Calculated properties

Crystal; Symmetry; Case; experimental value; Theory; Remark; Total (electronic + ionic) dielectric constant
monoclinic MgAsPN4; Cc; -; -; r2SCAN; -; 9.5
rhombohedral ScWN3; R3c; -; -; r2SCAN; -; 67.1
cubic aluminium antimonide; -; -0.75% (110) biaxial strain; unstrained AlSb (F-43m): static permittivity 11 (300 K); PBEsol; -; 13.2
rhombohedral Lu2Sc3In2N7; R3m; -; -; PBEsol; doubtful; 49.3
tetragonal K2ZnGeO4; I-4; lattice parameters set to K2CdGeO4 values; -; r²SCAN+D3(BJ); -; 12.4
orthorhombic BaZnTe2O7; Ama2; external pressure of 7.5 GPa; -; PBEsol; -; 14.6
monoclinic KAlS2; C2/c; -; -; PBEsol; -; 8.0
monoclinic CsRbH4P2; Pm; -; -; PBEsol; -; 7.2
rhombohedral ScSbS3; R3c; -; -; r2SCAN; -; 22.1
monoclinic KAg2SbSe3S; Cm; -; -; PBEsol; doubtful; 13.7
orthorhombic Sn2OFBr; Cmme; sheared by +1.8% between the [010] and [001] axes; -; r2SCAN; -; 46.3
monoclinic Ir2Bi2SeS; P21; -; -; PBEsol; doubtful; 32.5
triclinic Ag2Hg2P2Se7S; P1; -; -; r2SCAN; -; 14.1
MgZn3CdTe5; P1; -; -; PBEsol; -; 10.8
monoclinic NaLiClI; Cc; -; -; PBEsol; -; 5.2
Ba3Y4O9; R3; -; -; r2SCAN; -; 23.7
rhombohedral AlRhF6; R-3; ε_[1-100] = +1.5%, uniaxial; -; r2SCAN; -; 5.0
orthorhombic CsK2Br3; Immm; -; -; r2SCAN; -; 5.8
monoclinic Mg2Sb2O7; C2/m; -; -; r²SCAN+D3(BJ)-ATM; -; 10.0
orthorhombic SrO2 (strontium dioxide); Cmcm; -; -; PBEsol; -; 6.9
monoclinic Cs3LaY2S6; Cm; -; -; r2SCAN; -; 11.8
monoclinic CdI2Cl; C2; -; -; PBEsol; -; 10.8
rhombohedral Sn2SeS3; R-3m; +2.4% (0001) biaxial strain; -; PBEsol; doubtful; 15.0
triclinic ZnCd2Al2Se6; P1; -; -; PBEsol; -; 9.8
tetragonal AlP (aluminum monophosphide); P42/mnm; -3% (100) biaxial strain; unstrained AlP (F-43m): static permittivity 9.8 (compilation); SG4; -; 10.9
tetragonal LuHfTaO6; P42nm; -; -; r2SCAN; -; 27.8
monoclinic YAgS2; C2; -; -; PBEsol; -; 16.4
rhombohedral InAl4P4As; R3m; -; -; r2SCAN; -; 10.2
tetragonal CdHgZn2S4; I-42m; lattice parameters set to MgHgZn2S4 values; -; r²SCAN+D3(BJ); -; 10.4
monoclinic NaSr2AcTe2Se2; P2/m; ε = +3% along [010], all other strain components zero; -; r2SCAN; -; 15.1
CsLiI2; P4/nmm; +3% uniaxial strain along [001]; -; r2SCAN; -; 8.3
cubic SrGeCl6; Fm-3m; -; -; PBEsol; -; 9.2